r²SCAN predicts that MoIr2Si3 (Pmc2_1) has a mean imaginary part of the interband dielectric function from 800 to 2500 nm of 29.
r²SCAN predicts that Ca3ZnSn2 (Pnma) has a density of states at the Fermi energy including spin-orbit interaction of 0.40 per eV per atom.
r²SCAN gives Ce2Hf2O5S2 (I4/mmm) a mean Bader charge on cerium atoms of 2.01 e, a mean Bader charge on hafnium atoms of 2.68 e, a mean Bader charge on oxygen atoms of -1.36 e and a mean Bader charge on sulfur atoms of -1.28 e.
r²SCAN predicts that Mg2RhPt (P4/mmm) has a DOS at EF of 0.30 per eV per atom.
r²SCAN gives ZrNbW (Imma) a reflectance at a wavelength of 450 nm of 61 %, a reflectance at a wavelength of 550 nm of 63 %, a reflectance at a wavelength of 633 nm of 60 % and a reflectance at a wavelength of 650 nm of 59 %.
r2SCAN+rVV10 gives Ba2BeAs2 (Ibam) a cell volume per atom of 28.4 Å³ per atom.
r²SCAN gives AuGa8 (I4/mmm) a formation energy from the elements of 0.10 eV atom⁻¹.
r2SCAN+rVV10 predicts that TaSe (R-3m) has an unscreened free-carrier plasma energy ħω_p of 1.72 eV, a lowest of the three principal unscreened plasma energies of 0.66 eV, a lowest-energy plasmon of 8.28 eV, a percentage of solar radiation absorbed by an opaque slab of 57 %, a luminous transmittance T_lum for a 10 nm thin film of 25 % and a hyperbolic window width of 0.00 eV.
r²SCAN gives ordered Sr0.5Ca0.5PtSn2 (Amm2) a mean imaginary part of the interband dielectric function from 800 to 2500 nm of 21.
r2SCAN+U shifted to the HSE06 gap gives LiY5Mo2O12 (Cm) a static refractive index n(0) of 2.14, an optical permittivity ε_opt of 4.56, a n at 589 nm of 2.22, a long-wavelength refractive-index anisotropy of 0.125, a birefringence at a wavelength of 589 nm of 0.183 and a photon energy hν at the 1 per micron onset of direct absorption of 1.94 eV.
r²SCAN predicts that Ho3CuSnS7 (P6_3) has a K0 of 67 GPa.
r²SCAN predicts that barite-type CsClO4 has a cell volume per atom of 19.4 Å³ per atom. Experimentally, CsClO4 (F-43m) has a volume of 21.01 Å³/atom (diffraction).